First-principles data

FeCN2 (space group P-6m2) was studied in AM05, where its magnetic moment equals 0.00 μB per atom.

Mg2LiNi (space group P4/mmm) was studied in TPSS, where its formation energy equals -0.01 eV per atom.

Within PBEsol, Pd2NiSn (space group P4/mmm) (remark: without LO-TO splitting) is found to have a highest zone-center phonon of 224 cm⁻¹.

Ga2SiTe (space group I-42d) was studied in LDA (remark: doubtful), where its electron effective mass equals 0.15 electron masses.

ordered In0.25Ga0.25Al0.5P (space group Cm) was studied in PBE0, where its theoretical smallest direct gap equals 3.196 eV.

PrAgO (space group P4/nmm) was studied in r2SCAN, where its magnetic moment equals 0.66 μB per atom.

CrPb2 (space group P6_222) was studied in r2SCAN (remark: not the ground state), where its magnetic moment equals 1.45 μB per atom.

CuHfN2 (space group I4_1/amd) was studied in r2SCAN+rVV10, where its volume equals 11.3 Å³ per atom.

Within r2SCAN, CaHfPt2 (space group P4/mmm) is found to have a formation energy of -1.09 eV per atom.

Within PBE0, SrTe (space group R3m) is found to have a theoretical smallest direct gap of 3.756 eV. Experimentally, SrTe (Fm-3m) has a smallest direct gap of 3.6 eV (optical spectroscopy).

BeZnS2 (space group P-4m2) was studied in PBEsol (remark: without LO-TO splitting), where its highest zone-center phonon equals 568 cm⁻¹.

CdY2O4 (space group Cmcm) was studied in MACE-MPA-0 (machine-learned potential) (remark: without LO-TO splitting), where its highest zone-center phonon equals 525 cm⁻¹.

zinc-blende GaN (space group F-43m) was studied in PBEsol, where its bulk modulus equals 188 GPa. As measured, GaN (wurtzite, P63mc) has a bulk modulus of 195 GPa.

Ca4AlCo3O10 (space group Cm) was studied in PBEsol, where its magnetic moment equals 0.33 μB per atom.

Within r2SCAN, Hf2Zr2O (space group P-3m1) (remark: doubtful) is found to have a Drude plasma energy (along c) of 2.346 eV and a resistivity times mean free path, ρλ (along c) of 30.91 10⁻¹⁶ Ω m².

LaZn2Ga3 (space group P6/mmm) was studied in MACE-MPA-0 (machine-learned potential), where its formation energy equals -0.35 eV per atom.

TlZnInI2Br4 (space group C2) was studied in HSE06, where its volume equals 36.4 Å³ per atom.

Sc2GaN3 (space group C2/m) was studied in r2SCAN, where its volume equals 10.8 Å³ per atom.

Within HSEsol+SOC, InSnSb (space group P3m1) (under uniaxial strain of -0.75% in the [0001] direction) (remark: doubtful) is found to have a mean Fermi velocity of 10.22 10⁵ m/s.

In3Al2P3As2 (space group R3m) (at 1.5 GPa) was studied in HSE06, where its change in volume equals -1.991 %.

KCd2AlS4 (space group I-42m) was studied in r2SCAN, where its static dielectric constant equals 9.2.

Within r2SCAN+D3(BJ), NSe (space group C2/c) (under 1 GPa) is found to have a longest distance from N to its first shell of neighbours of 1.792 Å and a change in volume of -5.727 %.

In6P5As (space group C222) was studied in PBEsol, where its longitudinal speed of sound in a polycrystal equals 4.653 km/s, its transverse speed of sound in a polycrystal equals 2.521 km/s and its elastic Debye temperature equals 283.3 K.

K2NiF4-type Ca2SiO4 was studied in LDA, where its theoretical smallest direct gap equals 4.964 eV.

CrMn2Ru (space group Fm-3m) was studied in PBEsol (remark: doubtful), where its formation energy equals 0.12 eV per atom.

Ag2CaSnCl6 (space group R3) was studied in PBEsol, where its static dielectric constant equals 13.3.

Within PBEsol, La2PtNiZn4 (space group Amm2) is found to have an elastic Debye temperature of 228.9 K.

ordered MgS0.5Te0.5 (space group P3m1) (biaxially strained by +2.25% in the (0001) plane) was studied in CAM-B3LYP, where its lowest optical phonon at the zone centre (negative if imaginary) equals 74.98 cm⁻¹.

Within r2SCAN, LaPbO2Br (space group I4mm) (biaxially strained by -1% in the (001) plane) is found to have a strain normal to the (001) plane of 1.336 %.

Within PBEsol, CsZnGaF6 (space group P312) is found to have a static dielectric constant of 5.8.

Within r2SCAN, ordered Cs0.6Li0.4Br (space group Imm2) (remark: without LO-TO splitting) is found to have a highest zone-center phonon of 362 cm⁻¹.

HfPdNiGa (space group F-43m) was studied in MACE-MPA-0 (machine-learned potential) (remark: without LO-TO splitting), where its highest zone-center phonon equals 167 cm⁻¹.